Formula; Space group; System; measured; Method; Remark; Result
okayamalite (Ca2SiB2O7); -; -; -; Slack's formula on r²SCAN's elastic constants; -; κ_L (Slack, 300 K) 13.6 W/(m·K)
pyrite-type GeN2(210); -; -; -; r²SCAN+rVV10; -; specific surface energy 2.94 J m⁻²
LuZrN2(10-14); R-3m, #166; -; -; r2SCAN; on (10−14), with the saddle 0.66 eV below the gas; r2SCAN H2O(g) dissociative chemisorption barrier 0.00 eV
TbTi2Ga4; I4/mmm, #139; interstitial H atom (H_i); -; revTPSS; 4f moments left out; net cell magnetic moment change ΔM for one added H atom 0.00 Bohr magnetons
SrNi3Ge2(10-13); P63/mmc, #194; NSP calculation; -; r2SCAN; -; specific surface energy 1.29 J m⁻²
FeGaSn; I4mm, #107; -; -; r2SCAN; -; E_form 0.27 eV/atom
arsenic triselenide (As2Se3); R-3m, #166; -; As2Se3 (P21/c): band gap = 1.99 eV (an indirect gap, at 10 K, by electroabsorption, on a single crystal); HSE06; -; calculated VBM–CBM gap 0.83 eV
LaTiO2N; I212121; -; -; HSE06; -; atomic volume 12.2 Å^3/atom
Sm2TmSi2; P4/mbm; interstitial F; -; r2SCAN; 4f moments left out; "F binding energy (one added atom) 5.30 eV; effective volume of one added fluorine atom 0.7 Å3; net cell magnetic moment change ΔM for one added F atom -0.18 Bohr magnetons"
CuPtAsSe2; Cmc21, #36; -; -; r2SCAN; -; "density ρ 8.38 g cm⁻³; energy above the lowest-energy combination of other phases -15 meV/atom; atomization energy per atom 3.91 eV/atom; N(E_F) 0.10 per eV per atom"
MgZn2Te3; Imm2; (100) surface; -; r²SCAN+rVV10; -; VBM depth below vacuum 5.76 eV
half-Heusler LaPtBi; F-43m; -; -; PBEsol; -; E_form -1.03 eV/atom
Ag2SiTe3; Imm2, #44; -; -; HSE06; -; calculated VBM–CBM gap 0.00 eV
Fe2MnGe; Fm-3m; (110) surface; -; r2SCAN; -; workfunction 4.43 eV
ZB gallium arsenide; -; -; -; a search for surface states (r²SCAN); -; "calculated extent of unoccupied surface states into the band gap 0.00 eV; calculated band gap narrowing due to occupied surface states 0.00 eV; calculated part of the energy gap E_g taken up by surface states 0.00 eV"
YFe2B2; I4/mmm, #139; -; -; r2SCAN; -; "crystal elongation from the Wulff construction 1; Wulff shape flatness 1.18; Wulff area fraction of the main facet family 40 %; weighted surface energy of the Wulff shape 2.131 J m⁻²; formation energy of a 5 nm nanoparticle -0.140 eV/atom; degree of sphericity of the equilibrium crystal habit 0.95"